Task: estimate the r²SCANh result for Sc2SnTe4 (C2/m).
Answer: volume per atom 32.4 A^3/atom

Task: estimate the r²SCAN+rVV10 result for Cs2Ag2HfS4 (C222).
Answer: volume per atom 28.5 A^3/atom

Task: estimate the r²SCAN+U+rVV10 result for CsTlMnCl4 (P4/nmm).
Answer: volume per atom 29.4 A^3/atom

Q: What does r2SCAN give for V3N2 (C2/m)?
A: The volume per atom is 9.8 A^3/atom.

Q: What does PBEsol give for Y2TiAl3 (R-3m)?
A: The volume per atom is 20.4 A^3/atom.

Q: What does r²SCAN+U give for Li4GaCr3O8 (P2/m)?
A: The volume per atom is 8.8 A^3/atom.

Q: What does r2SCAN give for PrAl2Si2 (P-3m1)?
A: The volume per atom is 21.3 A^3/atom.

Task: estimate the r2SCAN result for LiHfON (I41md).
Answer: volume per atom 11.0 A^3/atom

Q: What does r2SCAN give for YPtSi (Pnma)?
A: The volume per atom is 18.6 A^3/atom.

Task: estimate the r2SCAN result for Fe3Pd (Fm-3m).
Answer: volume per atom 12.9 A^3/atom
When Fe3Pd (Pm-3m) is measured, the volume is 13.91 Å³/atom (diffraction).

Task: estimate the r2SCAN result for Mg3MnS4 (P-43m).
Answer: volume per atom 22.5 A^3/atom

Q: What does HSE06 give for aluminium arsenite (R-3)?
A: The volume per atom is 14.5 A^3/atom.